First-principles data

When Sn at the Ga position (Sn_Ga) (site 2 of 4) in InGa4AlP6 (Pmm2, no. 25) (substituted fraction x = 1/8) is calculated with AM05, the calculated max. energy gap near EF is 1.179 eV and the calculated occupied-unoccupied gap is 0.000 eV.
When a neutral vacancy on the Se sublattice (V_Se) (site 2 of 2) in Na2Al2SSe3 (C2, no. 5) (48-atom host supercell) is calculated with DFT (r2SCAN), the calculated max. energy gap near EF is 3.037 eV and the calculated occupied-unoccupied gap is 3.037 eV.
When a neutral Zn vacancy (next to 4 Se) in CdZn3S2Se2 (P-4m2) (32-atom cell) is calculated with hybrid DFT (HSE06), the calculated max. energy gap near EF is 2.245 eV and the calculated occupied-unoccupied gap is 0.000 eV.
We ran DFT (r2SCAN) on Hf substituting for Sc (site 2 of 2) in Sc2TiVO6 (R3) (25% Hf) (remark: not the ground state) and found that its calculated max. energy gap near EF is 3.021 eV.
When Zn6S5Se (Cm) is calculated with B1WC, the calculated max. energy gap near EF is 2.593 eV and the calculated occupied-unoccupied gap is 2.593 eV.
When Sn at the Si position (Sn_Si) in C40 chromium disilicide (substituted fraction x = 1/18) is calculated with hybrid DFT (HSE06), the calculated max. energy gap near EF is 1.273 eV and the calculated occupied-unoccupied gap is 1.273 eV. In experiments on undoped CrSi2 (P6222), the band gap is 0.3 eV (300 K).
When Si at the As position (Si_As) (site 5 of 5) in In6AlP2As5 (R3m, no. 160) (6.67% Si substitution) is calculated with hybrid DFT (HSE06), the calculated max. energy gap near EF is 0.777 eV and the calculated occupied-unoccupied gap is 0.000 eV.
When beta-gallium(III) selenide (Cc, no. 9) is calculated with DFT (LDA), the calculated max. energy gap near EF is 0.985 eV and the calculated occupied-unoccupied gap is 0.985 eV. In experiments on it, the band gap is 1.98 eV (β, 300 K, electrical).
When InAl4As2Sb3 (Cm, no. 8) is calculated with hybrid DFT (HSE06), the calculated max. energy gap near EF is 1.510 eV and the calculated occupied-unoccupied gap is 1.510 eV.
When Zr at the Mo position (Zr_Mo) in wolframite-type magnesium molybdate (12.5% Zr substitution) is calculated with DSH, the calculated max. energy gap near EF is 1.556 eV, the calculated occupied-unoccupied gap is 1.531 eV, the total spin moment per cell is 2 μB and the maximum site-projected spin moment is 0.527 μB. When MgMoO4 (C2/m) is measured, the optical gap is 4.97 eV (the energy at which the edge's Urbach tails converge, from 100 to 500 K, by optical absorption, on a single crystal).
When S at the O position (S_O) (site 1 of 9) in α-Zn3BPO7 (substituted fraction x = 1/28) is calculated with hybrid DFT (HSE06), the calculated max. energy gap near EF is 4.670 eV and the calculated occupied-unoccupied gap is 4.670 eV.
We ran DD-r²SCANH on a neutral Cd-on-Zn antisite (next to 2 S and 2 Se) in Cd3Zn3S4Se2 (P-4m2) (24-atom cell) and found that its calculated max. energy gap near EF is 2.616 eV and its calculated occupied-unoccupied gap is 2.616 eV.